{"formula": "AlB2-type scandium diboride", "xc": "rev-vdW-DF2", "Debye temperature ΘD from the average sound velocity [K]": 1104, "lab value": "Debye temperature = 550 K (calorimetric, low temperature, acoustic modes only convention, low-temperature heat capacity)"}
{"formula": "BaPbSn2O6", "sg": "Amm2, orthorhombic", "case": "+1.6% biaxial strain in the (001) plane", "xc": "DFT-PBE", "volume per atom [Å³/atom]": 14.8}
{"formula": "InGa5N6", "sg": "Cm, monoclinic", "xc": "DFT-PBEsol", "theoretical minimum vertical band gap [eV]": 1.247}
{"formula": "Ga2Al", "sg": "I4/mmm", "xc": "optB88-vdW", "mean density of states in a window of roughly ±0.2 eV centred on EF [states/eV per atom]": 0.378}
{"formula": "zinc indium selenide (ZnIn2Se4)", "sg": "I-4, tetragonal", "case": "-2% biaxial strain in the (001) plane", "xc": "DFT-PBEsol", "E(ε) − E(0) [meV atom⁻¹]": 3.702, "average of the two in-plane principal stresses (tension taken as positive) [GPa]": -1.152}
{"formula": "Li6CS", "sg": "P-6m2, hexagonal", "xc": "DFT-PBEsol", "E_f [eV/atom]": -0.28}
{"formula": "Nb2O2F3", "sg": "C2/c", "case": "+1% biaxial strain in the (001) plane", "xc": "PET-MAD-S 1.6 (machine-learned potential)", "E(ε) − E(0) [meV atom⁻¹]": 1.065, "average of the two in-plane principal stresses (tension taken as positive) [GPa]": 1.360}
{"formula": "BaZn2Sn2", "sg": "P4/nmm, tetragonal", "case": "-1% biaxial strain in the (001) plane", "xc": "DFT-PBEsol", "lattice parameter a [angstrom]": 4.686, "c-axis lattice parameter [angstrom]": 11.24, "theoretical density [g/cc]": 6.798, "average nearest-neighbour interatomic distance [angstrom]": 2.881, "minimum distance from Zn to its nearest neighbors [angstrom]": 2.652, "maximum first-shell Zn–neighbour separation r_max [angstrom]": 2.802, "lab value": "unstrained BaZn2Sn2 (P4/nmm): a = 4.746, c = 11.33 Å (powder X-ray diffraction); unstrained BaZn2Sn2 (CaBe2Ge2 type, P4/nmm): density = 6.63 g/cm³ (measured density)"}
{"formula": "CuAu-ordered GaInP2", "sg": "P-4m2", "xc": "DFT-PBEsol", "remark": "without LO-TO splitting", "highest phonon wavenumber at q = 0 (without LO–TO splitting) [1/cm]": 337, "lab value": "GaInP2 (alloy, F-43m): highest zone-centre phonon = 372 cm⁻¹ (infrared transmission)"}
{"formula": "MnSn3Te4", "sg": "Pm-3m, cubic", "xc": "SevenNet-0 (machine-learned potential)", "remark": "not the ground state", "volume per atom [Å³/atom]": 31.1}
{"formula": "LaYAl2O6", "sg": "I-42m", "case": "+0.5% uniaxial strain along [001]", "xc": "DFT-PBEsol", "volume per atom [Å³/atom]": 10.4}
{"formula": "Ga2Sb2SeS2Te3", "case": "2D form", "xc": "HSEsol", "theoretical energy band gap [eV]": 0.00}
{"formula": "Cu2Al2SSe3", "sg": "C2", "xc": "DFT-PBE", "volume per atom [Å³/atom]": 21.4}
{"formula": "FeCo9", "sg": "Amm2, orthorhombic", "case": "at 6 GPa", "xc": "DFT-PBE", "net magnetic moment μ [μ_B/atom]": 1.68}
{"formula": "Zn2HfSnO6", "sg": "R3, rhombohedral", "case": "+3% shear strain between [0001] and [11-20]", "xc": "HSE06@PBE", "theoretical minimum vertical band gap [eV]": 4.272}
{"formula": "Fe4Co5Ni", "sg": "P4/mmm, tetragonal", "xc": "PET-OMat-S (machine-learned potential)", "Voigt–Reuss–Hill shear modulus [GPa]": 67.92, "Young's modulus (Voigt–Reuss–Hill average) [GPa]": 180.7, "single-crystal elastic constant C11 [GPa]": 216.3, "single-crystal elastic constant C12 [GPa]": 171.1, "single-crystal elastic constant C13 [GPa]": 155.1, "single-crystal elastic constant C33 [GPa]": 207.4}
{"formula": "YAuOTe", "sg": "P3m1, trigonal", "xc": "MACE-MPA-0 (machine-learned potential)", "volume per atom [Å³/atom]": 23.5}
{"formula": "tantalum monoarsenide (TaAs)", "sg": "F-43m, cubic", "xc": "DFT-PBEsol", "E_f [eV/atom]": 0.59}
{"formula": "Sn3S5Se", "sg": "P3m1", "xc": "DFT (LDA)", "single-crystal elastic constant C33 [GPa]": 33.67, "single-crystal elastic constant C44 [GPa]": 13.33, "polycrystalline Poisson's ratio ν (Hill average)": 0.248}
{"formula": "TaSiCSn", "sg": "Pmm2, orthorhombic", "xc": "DFT-PBE", "volume per atom [Å³/atom]": 17.1}
{"formula": "LiCH3O3", "sg": "Pna21", "case": "-1.5% biaxial strain in the (001) plane, other dimensions held", "xc": "PBE+D3(BJ)", "E(ε) − E(0) [meV atom⁻¹]": 0.675, "average of the two in-plane principal stresses (tension taken as positive) [GPa]": -0.762}
{"formula": "K2MoCl3Br3", "sg": "R3m, rhombohedral", "xc": "DFT-PBE", "lattice parameter a [angstrom]": 7.326, "c-axis lattice parameter [angstrom]": 17.75, "theoretical density [g/cc]": 3.141, "average nearest-neighbour interatomic distance [angstrom]": 2.719, "minimum distance from K to its nearest neighbors [angstrom]": 3.613, "maximum first-shell K–neighbour separation r_max [angstrom]": 3.668}
{"formula": "MnP-type nickel monosilicide", "xc": "DFT (LDA)", "mean density of states in a window of roughly ±0.2 eV centred on EF [states/eV per atom]": 0.289}
{"formula": "CoSb2O4", "sg": "P42/mbc, tetragonal", "xc": "PET-OMat-S (machine-learned potential)", "single-crystal elastic constant C11 [GPa]": 85.35, "single-crystal elastic constant C12 [GPa]": 94.17, "single-crystal elastic constant C13 [GPa]": 27.91, "single-crystal elastic constant C33 [GPa]": 110.2, "single-crystal elastic constant C44 [GPa]": 20.78}